Simulation summary

We ran DFT (PBE) on Sn2SSe (Pmm2) (-1.5% uniaxial strain along [010], other dimensions held) (remark: without LO-TO splitting) and found that its maximum zone-center phonon frequency (no LO-TO splitting) is 117 cm^-1.
When ordered Ge0.625Si0.375 (Cm, no. 8) (+3% (001) biaxial strain, out-of-plane dimension fixed) is calculated with r2SCAN meta-GGA, the mean nearest-neighbour (NN) spacing is 2.433 angstrom, the distance from silicon to the closest atom in its first coordination shell is 2.421 angstrom and the distance from silicon to the furthest atom in its first coordination sphere is 2.466 angstrom.
In experiments on ZnS (P63mc), the shear modulus is 33.3 GPa (single crystal), the Young's modulus is 87.3 GPa (single crystal), the C11 is 131.2 GPa, the C12 is 60 GPa (wurtzite (2H), single crystal, 298 K), the C13 is 50.9 GPa and the C33 is 138 GPa (single crystal, ultrasonic). When 2H-zinc sulphide is calculated with MACE-MPA-0+D3(BJ) (machine-learned potential), the isotropic shear modulus μ (Hill approximation) is 30.39 GPa, the isotropic Young's modulus in the Voigt–Reuss–Hill (VRH) scheme is 80.64 GPa, the elastic stiffness constant C11 is 123.2 GPa, the elastic stiffness constant C12 is 64.49 GPa, the elastic stiffness constant C13 is 45.16 GPa and the elastic stiffness constant C33 is 142.3 GPa.
When GeZr2TiO8 (C2/m) is calculated with MACE-MPA-0 (machine-learned potential), the ΔHf is -2.92 eV atom⁻¹.
When Ag3Bi2AsSe6 (P-3m1) (on the lattice of Ag3Bi2SbSe6) is calculated with r2SCAN meta-GGA, the mean nearest-neighbour (NN) spacing is 2.884 angstrom and the mean distance between the arsenic site and the 6 closest atoms is 2.808 angstrom.
We ran DFT (PBE) on ordered Sc0.5Ga0.5N (R-3m, no. 166) (same cell size and shape as ScInN2) and found that its mean nearest-neighbour (NN) spacing is 2.296 angstrom and its mean distance between the gallium site and the 6 closest atoms is 2.288 angstrom.
Experiment gives In0.5Al0.5N (alloy, wurtzite, P63mc) an optical gap of 2.56 eV (film, sputtered on sapphire, degenerate n-type 10^20-10^21 cm-3, Burstein-Moss shifted). We ran GW (G0W0@PBE) on ordered In0.5Al0.5N (P3m1, no. 156) (+0.75% uniaxial deformation along [0001]) and found that its theoretical band gap Eg is 1.63 eV.
We ran DFT (PBE) on CoGe2 (P-3m1) and found that its total magnetic moment per atom is 0.10 μB per atom.